HSE06@PBE run on strontium hafnium tin oxide (Sr2HfSnO6) [I4/m, tetragonal] finished: calculated electronic band gap = 5.97 eV
GGA-PBEsol run on MnFe2 intermetallic [C2/m, monoclinic] (remark: doubtful) finished: cell volume per atom = 10.4 A^3/atom
PET-MAD-S 1.6 (machine-learned potential) run on Sc3Ga2N5 [I4/mmm], +3% biaxial strain in the (100) plane, other dimensions held finished: elastic strain energy = 29.21 meV/atom, avg. in-plane stress (+ = tension) = 13.74 GPa
LDA run on hafnium titanium vanadium oxide (HfTi2VO8) [P2, monoclinic], under uniaxial strain of +1% in the [010] direction finished: calculated electronic band gap = 0.00 eV
GGA-PBEsol run on zirconium tantalum titanium silicide (ZrTa2TiSi4) [Pmmm, orthorhombic], at a pressure of 4.5 GPa finished: cell volume per atom = 15.2 A^3/atom
MACE-MPA-0 (machine-learned potential) run on Fe5Ga3Al2 [C2/m] finished: bulk modulus B = 124 GPa
LDA run on Al2NP [P3m1], +1% biaxial strain in the (0001) plane, other dimensions held (remark: without LO-TO splitting) finished: highest-frequency Γ mode without LO–TO splitting = 642 cm^-1
PBE+D3 run on Al8In2P5Sb5 [Cm, monoclinic], under uniaxial strain of +4.5% in the [010] direction finished: m_e* = 0.44 m0
LDA run on rock-salt InN [Fm-3m] (remark: doubtful) finished: electronic DOS in a window of about ±0.2 eV centered on the Fermi energy = 0.026 states/eV per atom
LDA run on SnSiGe2 [R3m], +1.6% uniaxial strain along [0001] finished: calculated electronic band gap = 0.00 eV
MACE-MPA-0 (machine-learned potential) run on manganese silver nitride (Mn3AgN) [P-4m2, tetragonal], ε_biax = -1.5% in the (001) plane (remark: doubtful) finished: elastic strain energy = 3.520 meV/atom, avg. in-plane stress (+ = tension) = -3.116 GPa
GGA-PBE run on anti-Ruddlesden-Popper Ca4Sb2O [I4/mmm] finished: calculated electronic band gap = 0.88 eV
GGA-PBE run on holmium zirconium cobalt germanide (Ho2Zr7Co2Ge4) [P4/mbm, tetragonal] finished: cell volume per atom = 20.1 A^3/atom
SevenNet-0 (machine-learned potential) run on cadmium oxide (CdO) [Fm-3m, cubic] finished: frequency of the highest optical mode at Γ in the computed cell = 404.8 cm^-1
GGA-PBE run on Cr2IBr5, nanosheet, in-plane ε_xx = ε_yy = +1% (remark: doubtful) finished: ionization potential = 5.95 eV
r²SCAN run on cobalt nickel germanide (CoNiGe4) [R-3m, rhombohedral] finished: electronic DOS in a window of about ±0.2 eV centered on the Fermi energy = 0.287 states/eV per atom
GGA-PBEsol run on VNbS4, sheet finished: E_vac − E_F = 6.00 eV
GGA-PBEsol run on Al2AsSb [P3m1, trigonal] finished: harmonic mean of the directional hole effective masses = 0.248 m0, VRH shear modulus G = 32.13 GPa, Hill Young's modulus E_H = 81.97 GPa, single-crystal elastic constant C11 = 107.4 GPa, single-crystal elastic constant C12 = 41.16 GPa
GGA-PBE run on MnAlO3 [P-1], +2.4% biaxial strain in the (001) plane finished: total magnetic moment per atom = 0.00 μ_B/atom
GGA-PBE run on TaTiGeSi3 [C2] finished: enthalpy of formation = -0.44 eV/atom
GGA-PBE run on AlBAs2 [P3m1] finished: cell volume per atom = 18.6 A^3/atom
r²SCAN run on BiSc2SbSe4Te2, nanosheet, in-plane ε_xx = ε_yy = +2% finished: m_e* = 0.20 m0
GGA-PBEsol run on TiHfSe3Te, nanosheet, same cell size and shape as HfZrSe3Te (remark: doubtful) finished: E_vac − E_F = 5.13 eV
mBJ run on Sn2CO6 [C222, orthorhombic] (remark: doubtful) finished: harmonic mean of the directional hole effective masses = 6.872 m0
BLYP run on tin zinc oxide (SnZn3O4) [P3m1, trigonal] (remark: doubtful: it includes the strain energy of another functional's geometry) finished: enthalpy of formation = -1.48 eV/atom
PBE+D3(BJ) run on Ga5P2As3 [R3m, rhombohedral] finished: calculated direct gap E_g,dir = 0.858 eV; vs measured: GaAs0.6P0.4 (alloy, F-43m): band gap 1.91 eV (300 K)
GGA-PBEsol run on YNi3 intermetallic [Pm-3m, cubic] finished: single-crystal elastic constant C12 = 105.7 GPa, single-crystal elastic constant C44 = 71.69 GPa, highest spin moment of any atom = 0.108 μ_B, Poisson's ratio (Voigt–Reuss–Hill average) = 0.309, v_L (polycrystal) = 5.160 km s⁻¹, S-wave velocity of the polycrystalline material = 2.712 km s⁻¹; vs measured: YNi3 (R-3m): ordered moment 0.065 μB (for Ni, neutron diffraction)
LDA run on scandium indium aluminum oxide (ScInAl2O6) [P-3m1, trigonal], at a pressure of 6 GPa finished: m_e* = 0.47 m0
GGA-PBE run on LiCr2InF8 [I422], +1.2% biaxial strain in the (001) plane finished: highest spin moment of any atom = 3.658 μ_B, elastic strain energy = 0.742 meV/atom, avg. in-plane stress (+ = tension) = 1.372 GPa
PBE+D3(BJ) run on Sb6SeTe8 [Cm] finished: enthalpy of formation = -0.14 eV/atom
r²SCAN run on cadmium titanium tin oxide (Cd2TiSnO6) [R3, rhombohedral], +2% biaxial strain in (0001), no Poisson relaxation finished: m_e* = 0.34 m0
MACE-MPA-0 (machine-learned potential) run on Cu2GeO2 [C2/c, monoclinic] (remark: without LO-TO splitting) finished: highest-frequency Γ mode without LO–TO splitting = 528 cm^-1